alpha-Ti (space group P63/mmc), +1% uniaxial strain along [0001] by MS-PBEl → volume 18 Å³/atom [experiment: unstrained Ti (P63/mmc): volume 17.66 Å³/atom (diffraction)]
Pd3FeZn2 (space group P4/mmm) by HSE06 → largest spin moment on one atom 3.535 μB